* CaF2 (P42/mnm): PET-MAD-S 1.6 (machine-learned potential) average lattice thermal conductivity at 300 K 6.848 W/(m·K), basal-plane (⊥ c) lattice thermal conductivity at T = 300 K 5.717 W/(m·K), lattice thermal conductivity κ_L along c at 300 K 9.109 W/(m·K), direction-averaged lattice contribution to the thermal conductivity at 300 K with every element isotopically pure 6.867 W/(m·K) [measured: CaF2 (Fm-3m): thermal conductivity 9.7 W/(m K), thermal conductivity 9.71 W/(m K) (298 K), thermal conductivity 10 W/(m K) (300 K)]
* HfZrO4 (I-4m2), -0.75% biaxial strain in the (001) plane: PET-MAD-S 1.6 (machine-learned potential) average lattice thermal conductivity at 300 K 7.169 W/(m·K), basal-plane (⊥ c) lattice thermal conductivity at T = 300 K 9.139 W/(m·K), lattice thermal conductivity κ_L along c at 300 K 3.228 W/(m·K), direction-averaged lattice contribution to the thermal conductivity at 300 K with every element isotopically pure 7.196 W/(m·K)
* Ba2AlTaO6 (Fm-3m), +0.5% uniaxial strain along [001]: PET-OMAD-S+D3(BJ) (machine-learned potential) average lattice thermal conductivity at 300 K 9.604 W/(m·K), basal-plane (⊥ c) lattice thermal conductivity at T = 300 K 9.756 W/(m·K), lattice thermal conductivity κ_L along c at 300 K 9.300 W/(m·K), direction-averaged lattice contribution to the thermal conductivity at 300 K with every element isotopically pure 9.648 W/(m·K)
* CuPN2 (I-42d): PET-OMAD-S (machine-learned potential) average lattice thermal conductivity at 300 K 9.560 W/(m·K), basal-plane (⊥ c) lattice thermal conductivity at T = 300 K 8.414 W/(m·K), lattice thermal conductivity κ_L along c at 300 K 11.85 W/(m·K), direction-averaged lattice contribution to the thermal conductivity at 300 K with every element isotopically pure 9.598 W/(m·K)
* orthorhombic F1 Lu1 Se1 (No. 63): PET-MAD-S 1.6 (machine-learned potential) average lattice thermal conductivity at 300 K 5.424 W/(m·K), direction-averaged lattice contribution to the thermal conductivity at 300 K with every element isotopically pure 5.479 W/(m·K)
* Ga2AsBi (R3m): PET-OMat-S (machine-learned potential) (remark: metallic, and in good metals electrons carry most of the heat; the lattice part leaves out scattering by electrons, so may be too high) average lattice thermal conductivity at 300 K 5.782 W/(m·K), basal-plane (⊥ c) lattice thermal conductivity at T = 300 K 6.079 W/(m·K), lattice thermal conductivity κ_L along c at 300 K 5.188 W/(m·K), direction-averaged lattice contribution to the thermal conductivity at 300 K with every element isotopically pure 5.814 W/(m·K)
* trigonal Cs1 Li1 O2 Zn1 (No. 156): r²SCAN average lattice thermal conductivity at 300 K 3.637 W/(m·K), basal-plane (⊥ c) lattice thermal conductivity at T = 300 K 4.120 W/(m·K), lattice thermal conductivity κ_L along c at 300 K 2.671 W/(m·K), direction-averaged lattice contribution to the thermal conductivity at 300 K with every element isotopically pure 3.648 W/(m·K)
* monoclinic C3 Mg2 N6 Zn1 (No. 12): PET-OMat-S (machine-learned potential) average lattice thermal conductivity at 300 K 4.379 W/(m·K), direction-averaged lattice contribution to the thermal conductivity at 300 K with every element isotopically pure 4.401 W/(m·K)
* 4H-tin disulfide: PET-OMAD-S+D3(BJ) (machine-learned potential) average lattice thermal conductivity at 300 K 10.03 W/(m·K), basal-plane (⊥ c) lattice thermal conductivity at T = 300 K 13.95 W/(m·K), lattice thermal conductivity κ_L along c at 300 K 2.198 W/(m·K), direction-averaged lattice contribution to the thermal conductivity at 300 K with every element isotopically pure 10.31 W/(m·K) [measured: SnS2 (P-3m1): thermal conductivity 3.45 W/(m K) (nanostructure, 16 nm, in the basal plane, 295 K, microfabricated thermoelectric measurement platform)]
* Mg2SeTe (I-42d), at 6 GPa: PET-MAD-S 1.6 (machine-learned potential) average lattice thermal conductivity at 300 K 5.190 W/(m·K), basal-plane (⊥ c) lattice thermal conductivity at T = 300 K 5.273 W/(m·K), lattice thermal conductivity κ_L along c at 300 K 5.025 W/(m·K), direction-averaged lattice contribution to the thermal conductivity at 300 K with every element isotopically pure 5.348 W/(m·K)
* cubic gallium nitride, under 12 GPa: GGA-PBEsol average lattice thermal conductivity at 300 K 269.3 W/(m·K), direction-averaged lattice contribution to the thermal conductivity at 300 K with every element isotopically pure 352.4 W/(m·K) [measured: GaN (hexagonal, P63mc) at ambient pressure: thermal conductivity 210 W/(m K)]
* rhombohedral MgBr2 (magnesium bromide) (No. 166): PET-MAD-S 1.6+D3(BJ) (machine-learned potential) average lattice thermal conductivity at 300 K 4.684 W/(m·K), basal-plane (⊥ c) lattice thermal conductivity at T = 300 K 6.568 W/(m·K), lattice thermal conductivity κ_L along c at 300 K 0.917 W/(m·K), direction-averaged lattice contribution to the thermal conductivity at 300 K with every element isotopically pure 4.730 W/(m·K)
* tetragonal CdAs2 (cadmium diarsenide) (No. 98): PET-OMAD-S (machine-learned potential) average lattice thermal conductivity at 300 K 2.357 W/(m·K), basal-plane (⊥ c) lattice thermal conductivity at T = 300 K 1.723 W/(m·K), lattice thermal conductivity κ_L along c at 300 K 3.624 W/(m·K), direction-averaged lattice contribution to the thermal conductivity at 300 K with every element isotopically pure 2.368 W/(m·K)
* hexagonal gallium phosphide: PET-MAD-S 1.6 (machine-learned potential) average lattice thermal conductivity at 300 K 98.83 W/(m·K), basal-plane (⊥ c) lattice thermal conductivity at T = 300 K 100.5 W/(m·K), lattice thermal conductivity κ_L along c at 300 K 95.47 W/(m·K), direction-averaged lattice contribution to the thermal conductivity at 300 K with every element isotopically pure 107.2 W/(m·K) [measured: GaP (F-43m): thermal conductivity 100 W/(m K) (300 K), thermal conductivity 110 W/(m K) (298 K, undoped); GaP (zincblende, F-43m): thermal conductivity 77 W/(m K) (298 K)]
* monoclinic ordered Mg0.75Zn0.25O (No. 12), +0.75% biaxial strain parallel to (100): PET-OMAD-S (machine-learned potential) average lattice thermal conductivity at 300 K 10.61 W/(m·K), direction-averaged lattice contribution to the thermal conductivity at 300 K with every element isotopically pure 10.94 W/(m·K)
* cubic ordered Al0.75In0.25N (No. 215): r²SCAN average lattice thermal conductivity at 300 K 100.5 W/(m·K), direction-averaged lattice contribution to the thermal conductivity at 300 K with every element isotopically pure 101.1 W/(m·K)
* rhombohedral I1 Na1 Pb1 Se1 (No. 160): r²SCAN average lattice thermal conductivity at 300 K 0.980 W/(m·K), basal-plane (⊥ c) lattice thermal conductivity at T = 300 K 1.138 W/(m·K), lattice thermal conductivity κ_L along c at 300 K 0.663 W/(m·K), direction-averaged lattice contribution to the thermal conductivity at 300 K with every element isotopically pure 0.981 W/(m·K)
* tetragonal Al1 As2 B1 (No. 115), +0.5% biaxial strain parallel to (001): PET-OMAD-S+D3(BJ) (machine-learned potential) average lattice thermal conductivity at 300 K 75.99 W/(m·K), basal-plane (⊥ c) lattice thermal conductivity at T = 300 K 83.67 W/(m·K), lattice thermal conductivity κ_L along c at 300 K 60.61 W/(m·K), direction-averaged lattice contribution to the thermal conductivity at 300 K with every element isotopically pure 76.98 W/(m·K)
* Nowotny–Juza lithium zinc arsenide: PET-MAD-S 1.6 (machine-learned potential) average lattice thermal conductivity at 300 K 6.529 W/(m·K), direction-averaged lattice contribution to the thermal conductivity at 300 K with every element isotopically pure 6.721 W/(m·K)
* orthorhombic silicon diselenide, under 1 GPa: PET-MAD-S 1.6+D3(BJ) (machine-learned potential) average lattice thermal conductivity at 300 K 4.644 W/(m·K), direction-averaged lattice contribution to the thermal conductivity at 300 K with every element isotopically pure 4.827 W/(m·K)
* Ga3PAs2 (Pmm2): PET-OMat-S+D3(BJ) (machine-learned potential) average lattice thermal conductivity at 300 K 25.17 W/(m·K), direction-averaged lattice contribution to the thermal conductivity at 300 K with every element isotopically pure 25.58 W/(m·K)
* trigonal Mg5 O6 Zn1 (No. 164): PET-OMat-S (machine-learned potential) average lattice thermal conductivity at 300 K 11.22 W/(m·K), basal-plane (⊥ c) lattice thermal conductivity at T = 300 K 13.15 W/(m·K), lattice thermal conductivity κ_L along c at 300 K 7.356 W/(m·K), direction-averaged lattice contribution to the thermal conductivity at 300 K with every element isotopically pure 11.69 W/(m·K)
* smithsonite (zinc carbonate) (No. 167): PET-MAD-S 1.6 (machine-learned potential) average lattice thermal conductivity at 300 K 4.888 W/(m·K), basal-plane (⊥ c) lattice thermal conductivity at T = 300 K 4.717 W/(m·K), lattice thermal conductivity κ_L along c at 300 K 5.228 W/(m·K), direction-averaged lattice contribution to the thermal conductivity at 300 K with every element isotopically pure 4.963 W/(m·K) [measured: thermal conductivity 3.43 W/(m K) (polycrystal, 97% dense, 308 K, steady state), thermal conductivity 2.56 W/(m K) (smithsonite, 298 K)]
* rhombohedral Mg6 O7 Zn1 (No. 166), under 2 GPa: PET-OMat-S (machine-learned potential) average lattice thermal conductivity at 300 K 13.02 W/(m·K), basal-plane (⊥ c) lattice thermal conductivity at T = 300 K 15.30 W/(m·K), lattice thermal conductivity κ_L along c at 300 K 8.448 W/(m·K), direction-averaged lattice contribution to the thermal conductivity at 300 K with every element isotopically pure 13.70 W/(m·K)
* GaAl3As4 (R3m): PET-MAD-S 1.6 (machine-learned potential) average lattice thermal conductivity at 300 K 43.18 W/(m·K), basal-plane (⊥ c) lattice thermal conductivity at T = 300 K 49.90 W/(m·K), direction-averaged lattice contribution to the thermal conductivity at 300 K with every element isotopically pure 43.59 W/(m·K)
* orthorhombic ordered Mg0.5Cd0.5Te (No. 26): PET-OMat-S (machine-learned potential) average lattice thermal conductivity at 300 K 4.235 W/(m·K), direction-averaged lattice contribution to the thermal conductivity at 300 K with every element isotopically pure 4.318 W/(m·K)
* In2BP3 (I-4m2), -3% uniaxial strain along [001]: PET-OMAD-S (machine-learned potential) average lattice thermal conductivity at 300 K 12.96 W/(m·K), basal-plane (⊥ c) lattice thermal conductivity at T = 300 K 14.99 W/(m·K), direction-averaged lattice contribution to the thermal conductivity at 300 K with every element isotopically pure 13.04 W/(m·K)
* TiSiO4 (Cmmm), at 20 GPa: r²SCAN (remark: doubtful) average lattice thermal conductivity at 300 K 45.48 W/(m·K), direction-averaged lattice contribution to the thermal conductivity at 300 K with every element isotopically pure 46.12 W/(m·K)
* trigonal Li2 S2 Sr1 (No. 164): r²SCAN average lattice thermal conductivity at 300 K 5.728 W/(m·K), basal-plane (⊥ c) lattice thermal conductivity at T = 300 K 5.724 W/(m·K), lattice thermal conductivity κ_L along c at 300 K 5.735 W/(m·K), direction-averaged lattice contribution to the thermal conductivity at 300 K with every element isotopically pure 5.785 W/(m·K)
* HgTe (F-43m), +1.5% biaxial strain in the (110) plane: GGA-PBEsol (remark: doubtful: two programs disagree under PBEsol) average lattice thermal conductivity at 300 K 2.318 W/(m·K), direction-averaged lattice contribution to the thermal conductivity at 300 K with every element isotopically pure 2.328 W/(m·K) [measured: HgTe (F-43m): thermal conductivity 2 W/(m K) (298 K, undoped)]
* trigonal ordered Ga0.625Al0.375As (No. 156): PET-OMat-S (machine-learned potential) average lattice thermal conductivity at 300 K 24.25 W/(m·K), basal-plane (⊥ c) lattice thermal conductivity at T = 300 K 28.67 W/(m·K), lattice thermal conductivity κ_L along c at 300 K 15.41 W/(m·K), direction-averaged lattice contribution to the thermal conductivity at 300 K with every element isotopically pure 24.56 W/(m·K)
* tetragonal Mg1 Se3 Zn2 (No. 119), -1% biaxial strain parallel to (001): r²SCAN average lattice thermal conductivity at 300 K 13.37 W/(m·K), basal-plane (⊥ c) lattice thermal conductivity at T = 300 K 14.91 W/(m·K), direction-averaged lattice contribution to the thermal conductivity at 300 K with every element isotopically pure 14.07 W/(m·K) [measured: unstrained Mg1 Se3 Zn2 (alloy, P63mc): thermal conductivity 2.287 W/(m K) (295 K, photopyroelectric calorimetry)]